With HSE06, we obtain for Ca4Bi4O8IBr2Cl in P1 an atomic volume of 20.4 A^3/atom.
Calculations on RuB in Immm, No. 71 with MACE-MPA-0 (machine-learned potential) yield an atomic volume of 10.4 A^3/atom.
Calculations on K2Sr2Ge2O7 in P-3 with LDA yield an atomic volume of 16.9 A^3/atom.
Calculations on Zr2TiN2 in C2/m, No. 12 with SevenNet-l3i5 (machine-learned potential) yield an atomic volume of 13.8 A^3/atom.
With MACE-MPA-0 (machine-learned potential), we obtain for La2FeCo3As2N2 in Cm, No. 8 an atomic volume of 14.2 A^3/atom.
With MACE-MPA-0 (machine-learned potential), we obtain for Cd2In2O5 in R3m an atomic volume of 15.3 A^3/atom.
Calculations on RuSeTe in P2_1/c, No. 14 with HSE06 yield an atomic volume of 20.3 A^3/atom.
With PBEsol, we obtain for In2AlSb3 in Cmc21 an atomic volume of 25.6 A^3/atom.
With PET-OMat-S (machine-learned potential), we obtain for Mg4ZnSe5 in R3m, No. 160 an atomic volume of 26.3 A^3/atom.
With rev-vdW-DF2, we obtain for Ba4TeSe3S4 in Cm, No. 8 an atomic volume of 30.7 A^3/atom.
Calculations on GaAl2AsSb2 in I-4m2, No. 119 with PET-OMAD-S+D3(BJ) (machine-learned potential) yield an atomic volume of 25.9 A^3/atom.
With r²SCAN, we obtain for Sc4IrCo2 in R-3m, No. 166 an atomic volume of 17.3 A^3/atom.
With EAM (force field), we obtain for Ti2Pt6Cu3Ag in Cm, No. 8 (remark: doubtful: it relaxed to a cell whose proportions differ from the given one's by over 8%) an atomic volume of 14.3 A^3/atom.
Calculations on Ba2CdAsBi in Cmc2_1, No. 36 with HSE06 yield an atomic volume of 36.3 A^3/atom.
Calculations on Y3Cu in P4/mmm, No. 123 with MACE-MPA-0 (machine-learned potential) yield an atomic volume of 26.9 A^3/atom.
With PBEsol, we obtain for Sc4PdZnGa2 in R-3m, No. 166 an atomic volume of 18.0 A^3/atom.
Calculations on In3NP2 in Cmc2_1, No. 36 with MACE-MPA-0 (machine-learned potential) yield an atomic volume of 22.3 A^3/atom.
Calculations on V3Mn2ReCo3Pt3 in P-1 with PBEsol (remark: doubtful) yield an atomic volume of 12.5 A^3/atom.
Calculations on Y2Sc6AlGaN10 in C2, No. 5 with SevenNet-l3i5 (machine-learned potential) yield an atomic volume of 11.8 A^3/atom.
With PET-OMat-S (machine-learned potential), we obtain for AuBi in P6_3/mmc, No. 194 an atomic volume of 26.3 A^3/atom.
With HSE06, we obtain for NbAuIn in P63/mmc an atomic volume of 18.7 A^3/atom.
Calculations on La4Se7S in P1, No. 1 with MACE-MPA-0 (machine-learned potential) yield an atomic volume of 25.7 A^3/atom.
With PBEsol, we obtain for D03 WTa3 in Fm-3m an atomic volume of 17.1 A^3/atom.
Calculations on Nb2MoWB2 in Pm, No. 6 with PET-MAD-S 1.6 (machine-learned potential) yield an atomic volume of 12.9 A^3/atom.
Calculations on Cu2ZnGa2Se5 in Cm with MACE-MPA-0 (machine-learned potential) yield an atomic volume of 22.9 A^3/atom.
With SevenNet-l3i5 (machine-learned potential), we obtain for Li6TaNbO8 in Pm, No. 6 an atomic volume of 11.8 A^3/atom.
With PET-OMat-S (machine-learned potential), we obtain for ZrNi2Sn in P6_3/mmc, No. 194 an atomic volume of 16.1 A^3/atom. As measured, ZrNi2Sn (Fm-3m) has a volume of 15.45 Å³/atom (diffraction).
With PET-MAD-S 1.6 (machine-learned potential), we obtain for Pb2HgSnSe4 in P2/m, No. 10 an atomic volume of 27.5 A^3/atom.
With PET-OMat-S (machine-learned potential), we obtain for Mg3Y3PtCu2 in P-62m, No. 189 an atomic volume of 21.5 A^3/atom.
Calculations on CdSiP2 in I-42d, No. 122 with r2SCAN+D3(BJ) yield an atomic volume of 20.9 A^3/atom.
With BEEF-vdW, we obtain for NbRhP in Pnma, No. 62 an atomic volume of 14.4 A^3/atom.
Calculations on MgScCuZn in F-43m, No. 216 with PET-OMat-S (machine-learned potential) yield an atomic volume of 17.0 A^3/atom.